Simulation summary

KYbSiS4 (space group P21, #4) | PBE | a-axis lattice constant: 6.488 Å | length of lattice vector b: 6.641 Å | lattice constant c: 8.701 Å | unit-cell angle β: 107.16 deg; vs measured: a = 6.316, b = 6.557, c = 8.571 Å (single crystal, 298 K, single-crystal X-ray diffraction, on the paper's own axes)